Simulation summary

r2SCAN meta-GGA run on yttrium rhodium germanide YRh₂Ge₂ in P4/nmm finished: volume = 17.5 Å³/atom; vs observed: YRh2Ge2 (I4/mmm): volume = 17.18 Å³/atom (diffraction)
r2SCAN+rVV10 run on PtH₂I₆ in C2/c finished: average QTAIM atomic volume of Pt = 18.6 Å^3, average QTAIM atomic volume of H = 8.0 Å^3, average QTAIM atomic volume of I = 44.4 Å^3
r2SCAN+U+rVV10 shifted to the HSE06 gap run on K₂VCl₄F₂ in C2/m finished: n (λ = 589 nm, E nearly ⊥ bc) = 1.72, refractive index n at 4° from [010] (λ = 589 nm) = 1.83, principal refractive index at 589 nm (axis inclined 9° to c) = 1.84
r2SCAN meta-GGA run on YBi2TaO8 in Cmmm finished: imaginary part of the interband dielectric function at 3 eV = 2.5, imaginary part of the interband dielectric function at 5 eV = 1.9
r2SCAN shifted to the HSE06 gap run on yttrium magnesium palladium oxide Y₂MgPdO₆ in P2₁/c finished: zero-frequency electronic refractive index = 2.22, electronic dielectric constant = 4.95, RI at 589 nm = 2.32, long-wavelength birefringence = 0.042, birefringence at 589 nm = 0.046, reciprocal dispersive power = 17
r2SCAN+rVV10 shifted to the HSE06 gap run on C₇H₃N₄I in P2₁ finished: refractive index at 589 nm for light polarized at 25° to a = 1.73, refractive index for 589 nm light polarised parallel to the b-axis = 2.11, principal refractive index at 589 nm (axis inclined 18° to c) = 2.26
r2SCAN+U+rVV10 run on sodium thallium copper chloride NaTlCuCl₆ in C2 finished: NN Cu–Cl separation = 2.31 Å, NN Tl–Cl separation = 2.51 Å, NN Na–Cl separation = 2.76 Å
r2SCAN meta-GGA run on La5IrGe2N in Cmc21 finished: saturation magnetic polarisation Js = 0.031 T, spin polarisation at the Fermi level = 35 %
r2SCAN meta-GGA run on Cu-Ti-Sn compound Cu₂TiSn in Pmmn finished: DOS at the Fermi level = 0.60 per eV per atom
r2SCAN meta-GGA run on yttrium scandium sulfide Y₃Sc₂S₇ in Cm finished: Y 4d partial density of states at the Fermi level per eV per Y atom = 0.17, Sc 3d partial density of states at the Fermi level per eV per Sc atom = 0.38, S 3p partial density of states at the Fermi level per eV per S atom = 0.020
r2SCAN+U+rVV10 run on lithium thallium manganese chloride Li₄TlMn₃Cl₁₂ in P1 finished: n(Tl 6s) per atom summed over filled states = 2.0, Tl 6s-band center vs. VBM (occupied states) = -3.28 eV, n(Tl 6p) per atom summed over filled states = 0.7, n(Mn 3d) per atom summed over filled states = 5.1, Mn 3d-band center vs. VBM (occupied states) = -3.10 eV, n(Cl 3p) per atom summed over filled states = 5.6
r2SCAN meta-GGA run on V-Au-Sn compound V₂AuSn in I4/mmm finished: DOS at the Fermi level = 0.43 per eV per atom
r2SCAN meta-GGA run on Mn-Ni-Rh compound MnNiRh₂ in P4/mmm finished: elastic constant C11 = 310 GPa, elastic constant C12 = 143 GPa, elastic constant C13 = 179 GPa, elastic constant C33 = 263 GPa, elastic constant C44 = 146 GPa, elastic constant C66 = 122 GPa
r2SCAN meta-GGA run on Ga₃O₃N in P6̄ finished: bulk elastic modulus = 149 GPa
r2SCAN meta-GGA run on L12 PuPb₃ finished: n(Pu 6d) per atom summed over filled states = 2.3, Pu 6d-band center vs. EF (occupied states) = -3.39 eV, n(Pu 5f) per atom summed over filled states = 5.6, Pu 5f-band center vs. EF (occupied states) = -0.86 eV, n(Pb 6s) per atom summed over filled states = 1.6, Pb 6s-band center vs. EF (occupied states) = -8.46 eV
r2SCAN+rVV10 shifted to the HSE06 gap run on C6H4N2Se in P21/c finished: refractive index for 589 nm light polarised parallel to the b-axis = 1.66, principal refractive index at 589 nm (axis inclined 5° to c) = 1.99, n (λ = 589 nm, E nearly ⊥ bc) = 2.10